When CsSmGeSe4 (P212121) is measured, a = 6.707, b = 7.067, c = 18.334 Å (298 K, diffraction, on the paper's own axes).
Task: estimate the r²SCAN+D3 result for CsSmGeSe4 [P2_12_12_1].
Answer: lattice parameter a 6.728 Å, unit-cell edge length b 7.079 Å and c-axis lattice parameter 18.296 Å